In4AlP2As3 in C2 | HSE06+D3(BJ) | theoretical bandgap energy: 1.27 eV
B3 ZnO, uniaxial strain ε = +1.6% along [111] | DFT-PBE | unit-cell edge length a: 4.629 Å | D_calc: 5.449 g/cc | avg. NN distance r_NN: 2.004 Å | d_min(Zn–first shell): 2.004 Å | longest Zn bond length in the first coordination shell: 2.008 Å | strain averaged over the two transverse directions: -0.460 % [expt.: unstrained ZnO (P63mc): density 5.66 g/cm³ (300 K); unstrained ZnO (zinc-blende, F-43m): a = 4.47 Å]
MgHgZn3Te5 in #160 | PET-MAD-S 1.6 (machine-learned potential) | bulk modulus K: 42 GPa
B32 NaTl | PBE+D3(BJ) | atomic volume: 26.0 Å³/atom [expt.: volume 26.19 Å³/atom (diffraction)]
Fe3CoPdNi in Cm, -1.2% uniaxial strain along [001] | DFT-PBEsol | theoretical bandgap energy: 0.00 eV
PbZrO3 in Amm2 | DFT-PBEsol (remark: doubtful: it includes the strain energy of another functional's geometry) | formation energy: -2.56 eV atom⁻¹
IrNi7Ge2Si6 in Pm | DFT-r2SCAN | electronic density of states near the Fermi level (within about 0.4 eV): 0.271 states/eV per atom
4H-SiC | DFT-PBE | unit-cell edge length a: 3.094 Å | unit cell dimension c: 10.13 Å | D_calc: 3.172 g/cc | avg. NN distance r_NN: 1.894 Å | d_min(Si–first shell): 1.893 Å | longest Si bond length in the first coordination shell: 1.905 Å [expt.: a = 3.073, c = 10.05 Å (4H), density 3.2 g/cm³ (4H)]
ScYTa2O8 in #5 | DFT-PBEsol | D_calc: 7.525 g/cc | avg. NN distance r_NN: 1.952 Å | unit-cell edge length a: 6.821 Å | lattice parameter b: 10.71 Å | unit cell dimension c: 4.981 Å | β (conventional cell): 130.8 °
shandite-type Ni3Pb2Se2 in #166, -1.5% equibiaxial strain in (10-10) | DFT-PBEsol | unit cell dimension c: 14.01 Å | D_calc: 9.862 g/cc | avg. NN distance r_NN: 2.422 Å | d_min(Ni–first shell): 2.276 Å | longest Ni bond length in the first coordination shell: 2.279 Å | ε_⊥ (normal to the (10-10) plane): 1.826 % [expt.: unstrained Ni3Pb2Se2 (R-3m): a = 5.617, c = 14.286 Å]
In2GaAlP4 in #115, -1% equibiaxial strain in (001) | DFT-r2SCAN | ε_⊥ (normal to the (001) plane): 1.018 %
SnSi2 in #139, -2.25% equibiaxial strain in (110) | DFT-r2SCAN | atomic volume: 18.8 Å³/atom
GaGeSbSe4 in #119, P = 1.5 GPa | DFT (LDA) | volume change: -2.213 %
Ta3SiC4 in #215 | DFT-PBE | electronic density of states near the Fermi level (within about 0.2 eV): 0.554 states/eV per atom
NaMnH3 in #221, -1.5% equibiaxial strain in (111) | DFT-PBE (remark: not the ground state; doubtful: it includes the strain energy of another functional's geometry) | E_strain: 4.730 meV atom⁻¹
Li2TaNbO6 in #225 | LAK | formation energy: -2.80 eV atom⁻¹
MnPdCoPt5 in Pmm2 | DFT-PBE | theoretical bandgap energy: 0.00 eV
FeCoPtNi5 in P4/mmm, +2.4% uniaxial strain along [110] | EAM (force field) | atomic volume: 11.3 Å³/atom
GaYO3 in #156 | DFT-PBEsol | formation energy: -2.64 eV atom⁻¹
MnCoPtPd in #25, uniaxial strain ε = -1% along [100] | DFT-PBE | atomic volume: 13.9 Å³/atom
MgCdSSe in #160 | HSE06@PBE | theoretical minimum direct energy gap: 2.003 eV
YLuSi2O7 in #5, +0.8% equibiaxial strain in (001) | DFT-PBE | atomic volume: 13.2 Å³/atom
SnPtS4 in #156 | PBE+D3(BJ) | bulk modulus K: 44 GPa
Hf2Ti2CN3 in #25, +3% equibiaxial strain in (010) | DFT-PBE | longest C bond length in the first coordination shell: 2.305 Å | ε_⊥ (normal to the (010) plane): -1.357 %
MoSSe in #187, under biaxial strain of -2.4% in the (0001) plane, other dimensions fixed | HSE06@PBE | theoretical minimum direct energy gap: 1.833 eV
KLiNb2O6 in R3m, +0.8% biaxial strain in the (0001) plane | DFT-r2SCAN (remark: doubtful) | orientationally averaged effective hole mass (harmonic average): 2.150 mₑ
TiPt3Si3Ge in #6, uniaxial strain ε = -1% along [010] | MACE-MPA-0 (machine-learned potential) | atomic volume: 15.6 Å³/atom
cubic perovskite PbSnO3 in Pm-3m, on the lattice of CaSnO3 | DFT-PBEsol | lowest zone-center optical phonon frequency (negative if imaginary): -108.6 cm⁻¹
Ta3SnS8, sheet | DFT-PBEsol | theoretical bandgap energy: 0.00 eV
AgCuAl2 in Imm2 | PET-OMat-S (machine-learned potential) | Voigt–Reuss–Hill shear modulus: 32.90 GPa | Young's modulus (Voigt–Reuss–Hill average): 88.78 GPa | VRH Poisson's ratio: 0.349 | polycrystalline longitudinal sound velocity: 4.802 km/s | transverse elastic wave velocity in the polycrystal: 2.312 km/s | elastic-constant Debye temperature T_D: 312.4 K
CsMn2P2 in #139 | DFT-PBE | electronic density of states near the Fermi level (within about 0.2 eV): 0.651 states/eV per atom | spin polarisation in the vicinity of the Fermi level: -67.68 % | largest local spin magnetic moment μ_spin: 1.778 μ_B [expt.: ordered moment 2.94 μB (for Mn, at 3.5 K, by neutron diffraction, on a powder)]
VNbAs2Cl2 in P2/m, +3% biaxial strain in the (010) plane | DFT-PBEsol | net spin moment: 0.00 Bohr magnetons per atom